- CdSe4SnTl2 in I-42m, no. 121: HSEsol magnetic moment per atom 0.00 μB per atom
- Rb2AgVSe4 in Fddd: GGA-PBE mass density 4.09 g/cm^3, ΔE vs. competing phases -74 meV atom⁻¹, crystal binding energy relative to isolated atoms 3.37 eV per atom
- AlCOSc in R-3m, no. 166: G0W0 from r2SCAN (without spin-orbit coupling, for such light atoms) calculated minimum direct band gap (G0W0+SOC) 2.84 eV, calculated G0W0+SOC direct–fundamental gap difference 1.32 eV
- N2RbV in I-42d, no. 122: r²SCAN mass density 4.00 g/cm^3, ΔE vs. competing phases -207 meV atom⁻¹, crystal binding energy relative to isolated atoms 4.70 eV per atom
- praseodymium cobaltate (PrCoO3) in Pnma, no. 62: r2SCAN+U enthalpy of formation -2.48 eV per atom
- perovskite CaMoO3, bands: r2scan: r²SCAN bandwidth W of the frontier d states 3.04 eV, magnitude of the largest tight-binding hopping matrix element of the frontier d bands 0.378 eV, spread of the on-site energies of the frontier d orbitals 0.24 eV
- GeLaPt2Si in P4/nmm, no. 129: r2SCAN, harmonic lowest zone-centre optical mode frequency calculated with r2SCAN (negative if imaginary) 40 cm^-1, max. phonon frequency at q = 0 (r2SCAN, without NAC) 348 cm^-1, min. cell-doubling phonon freq. (r2SCAN, imaginary as negative) -40 cm^-1, frequency of the leading phonon instability in r²SCAN (negative, 0 if no mode is unstable) -40 cm^-1, maximum phonon frequency (r2SCAN) 350 cm^-1
- As2InKMg in I-4m2, no. 119: HSEsol calculated minimum direct band gap 1.19 eV, mass density 4.05 g/cm^3
- Ba2SrWO6 in F-43m: HSE06 calculated minimum direct band gap 4.12 eV
- LiO4VY in P4/nmm, no. 129: r2SCAN+U mass density 4.35 g/cm^3, ΔE vs. competing phases 110 meV atom⁻¹
- AlHO2 in R-3m, no. 166: GGA-PBE magnetic moment per atom 0.00 μB per atom
- AuCl2Rb in P4/mmm, no. 123: r2SCAN+rVV10 enthalpy of formation -1.27 eV per atom
- Ac2MnO6Pt in Fm-3m, no. 225: r2SCAN+U largest local moment 3.93 μB, magnetisation μ0M 0.00 T, FM stabilisation energy against the most favourable competing order -60.5 meV per magnetic atom
- As2Co2La in I4/mmm, no. 139: r²SCAN largest local moment 1.03 μB, magnetisation μ0M 0.27 T, spin polarization ratio at the Fermi energy (absolute value) 4 %, FM stabilisation energy against the most favourable competing order 5 meV per magnetic atom [expt.: net moment = 0.176 μB/atom (with 1.98 Co atoms per formula unit, at 10 K, from the magnetisation in a field, on a polycrystal)]
- Ag6O7V2 in R-3, no. 148: r²SCAN mass density 6.18 g/cm^3, ΔE vs. competing phases 62 meV atom⁻¹, crystal binding energy relative to isolated atoms 4.33 eV per atom
- SrEu2Cl6 in Immm: r²SCAN mass density 3.96 g/cm^3, ΔE vs. competing phases 6 meV atom⁻¹, crystal binding energy relative to isolated atoms 4.33 eV per atom
- RbSiF5 in I-4: HSE06 calculated band gap 8.71 eV
- MnNaO6Si2 in C2/c, no. 15: r2SCAN+rVV10 (remark: the magnetic order is undecided) magnetic moment per atom 0.40 μB per atom
- F2O7V8 in R-3m, no. 166: r2SCAN+U+rVV10 magnetic moment per atom 1.41 μB per atom
- BCuS2 in C222, no. 21: r2SCANh volume 14.1 Å³ per atom
- rubidium hexafluorotantalate(V) (RbTaF6) in Cmcm, no. 63: GGA-PBE magnetic moment per atom 0.00 μB per atom
- EuMg5Bi2Sb2 in P-3m1: r²SCAN enthalpy of formation -0.62 eV per atom
- EuFe2Si2 in I4/mmm: r²SCAN magnetic moment per atom 2.25 μB per atom
- Rb3AsSe4 in Pnma: r2SCAN+rVV10 enthalpy of formation -0.99 eV per atom